* alpha-titanium [P63/mmc]: r2SCAN density of states within about 0.2 eV of the Fermi level 0.902 states/eV per atom, mean Fermi velocity 3.159 10⁵ m/s, Drude plasma energy (mean over directions) 3.916 eV, Drude plasma energy (in the basal plane) 3.857 eV, Drude plasma energy (along c) 4.032 eV, resistivity times mean free path, ρλ (mean over directions) 12.02 10⁻¹⁶ Ω m² [experiment: plasma energy = 2.52 eV (Drude fit by eye to infrared optical constants)]
* GaAl3N4 [P-4m2], +3% uniaxial strain along [001]: PET-OMAD-S (machine-learned potential) lowest optical phonon at the zone centre (negative if imaginary) 170.4 cm⁻¹